We ran AM05 on the neutral point defect Si_Mg in MgZnSiO4 (Imma, #74) (supercell size: 28 atoms, reference: pure elements) (remark: doubtful: it includes the strain energy of another functional's geometry) and found that its defect formation energy is 4.71 eV.
When YLuO3 (R3c) is calculated with GGA-PBE, the mean electron mass is 0.45 m_e.
When a sheet of NiSnO2Cl2 (Pmm2) (1 layer) is calculated with LDA, the net moment is 0.33 μB/atom.
We ran PBE+rVV10L on a slab model of the (110) surface of MnZnS2 (approx. thickness: 7 Å, orientation: {100} (parent cubic basis)) and found that its net moment is 1.13 μB/atom.
When the point defect Se_As in a sheet of In2AsBi (25% Se substitution) is calculated with PBEsol+SOC (remark: doubtful), the work function is 3.99 eV.
When the point defect Ga_C (site 2 of 4) in SnGe7C4 (Cm, #8) (8.33% Ga substitution) is calculated with GGA-PBEsol, the density of states within about 0.4 eV of the Fermi level is 0.127 states/eV per atom.
Experiment gives GaS (2H hexagonal, P63/mmc) a band gap of 2.7 eV (few layers, 5 layers, spectroscopic imaging ellipsometry). We ran PBE+D3(BJ) on a sheet of GaS (P63mc) (1 layer) and found that its theoretical band gap is 2.54 eV.
When an ultrathin sheet of WMoSe4 (C2/m, #12) (2 monolayers) is calculated with PBE+D3(BJ), the cleavage energy is 0.59 J/m2.
When AlB2-type TiB2 (11-20) (P6/mmm, #191) (slab thickness = 10.6 Å) is calculated with PET-OMAD-S (machine-learned potential), the surface energy is 4.03 J/m2.
When the point defect Sn_Ge (next to 3 S) in Ge2SSe (Pmn2_1, #31) (1 out of 16) is calculated with r²SCAN (remark: doubtful: it includes the strain energy of another functional's geometry), the substitution energy is -0.51 eV.
When a neutral Ru vacancy (site 3 of 3) in Ru5Pt (P-6m2) (under +1.5% of biaxial strain in the (0001) plane, 24-atom cell) is calculated with GGA-PBE, the mean outward shift of the defect site's first shell of neighbours is -0.032 Å and the largest shift of a host atom is 0.067 Å.
Experimentally, LiNbO3 (R3c) has a band gap of 4.0 eV (approximate). We ran r2SCANh on ferroelectric LiNbO3 (R3c, #161) and found that its theoretical band gap is 4.69 eV.
We ran GGA-PBEsol on W2MoCrN4 (0 1 0) (Cm, #8) (slab thickness = 4.2 Å) and found that its density of states within about 0.2 eV of the Fermi level is 0.635 states/eV per atom, its spin polarisation near the Fermi level is 25.20 % and its largest spin moment on one atom is 0.846 μB.
When AlCu (P-1) is calculated with GGA-PBEsol, the density of states within about 0.4 eV of the Fermi level is 0.209 states/eV per atom.
When Zn3S2Se (Imm2, #44) is calculated with LDA, the theoretical smallest direct gap is 1.767 eV.
When In substituting for Ga (site 1 of 4) in Ga4AlAs5 (R3m) (1 in 12) is calculated with GGA-PBE, the lattice constant a is 4.093 Å, the lattice constant c is 50.11 Å, the mean distance from the doped site to its 4 nearest neighbours is 2.630 Å and the change in volume per atom is 1.371 %.
When the (100) surface of KCu3S2 (C2/m) (6.6 Å film) is calculated with GGA-PBEsol, the surface energy is 0.38 J/m2.
When a slab model of the (001) surface of HfC (~12 Å thick, outermost Hf replaced by Nb) is calculated with GGA-PBE, the work function is 3.73 eV.
When Se5S (C2, #5) is calculated with PBE+D3(BJ) (remark: doubtful), the mean electronic relative permittivity is 16.91 and the long-wavelength refractive index (mean over directions) is 4.112.
When CdZn2O3 (P31m) is calculated with MACE-MPA-0 (machine-learned potential), the volume is 13.8 Å³/atom.
We ran GGA-PBEsol on Cd4HgTe5 (I-4) and found that its energy of formation is -0.33 eV/atom.
We ran PBE+U on rutile CoF2 (1 0 0) (slab thickness = 11.5 Å) and found that its largest spin moment on one atom is 2.784 μB.
We ran PET-MAD-S 1.6 (machine-learned potential) on ZrSnGeSi3N8 (R3m, #160) and found that its volume is 10.2 Å³/atom.
Measurements on MnPS3 (C2/m) find an ordered moment of 4.43 μB (for Mn, by neutron diffraction). We ran LDA on MnPS3 (C2/m, #12) (remark: not the ground state) and found that its largest spin moment on one atom is 4.399 μB.
Experimentally, SiO2 (phase not stated) has an electron affinity of 0.9 eV. When a (0001)-oriented surface of quartz (SiO2) (P3_221, #154) (slab thickness = 9.1 Å) is calculated with PBE+D3, the electron affinity is 4.60 eV.
We ran revPBE on Sb substituting for Bi in MnBi (P63/mmc) (25% Sb) and found that its net spin moment of the cell is 14.6 μB and its largest spin moment on one atom is 3.925 μB.
When Al5P2As3 (1 0 0) (I-4m2, #119) (slab thickness = 5.9 Å) is calculated with HSE06, the ionization energy is 5.87 eV.
We ran LDA on an ultrathin sheet of alpha-Bi2Se3 (number of layers: 1) and found that its ionization energy is 5.93 eV.
When the neutral point defect Li_Si in LiRh2Si2 (P4/mbm, #127) (30-site supercell) is calculated with LDA, the density of states within about 0.4 eV of the Fermi level is 0.246 states/eV per atom.
In the lab, CdAl2Te4 (I-4) shows a density of 5.1 g/cm³ (defect chalcopyrite, structure assignment uncertain) and a = 6.011, c = 12.21 Å (powder). We ran GGA-PBE on defect chalcopyrite CdAl2Te4 (I-4) and found that its density is 4.758 g/cm³, its mean distance to the nearest neighbour is 2.690 Å, its lattice constant a is 6.287 Å, its lattice constant c is 11.95 Å and its mean distance from Al to its 4 nearest neighbours is 2.660 Å.
When an ultrathin sheet of Sn2GeSe6 (C2/m, #12) (number of layers: 1) is calculated with PBE+D3(BJ), the energy of formation is -0.19 eV/atom.
We ran SevenNet-0 (machine-learned potential) on CoNiGeSi (Pmm2, #25) (remark: doubtful: it relaxed to a cell whose proportions differ from the given one's by over 8%) and found that its bulk modulus is 189 GPa.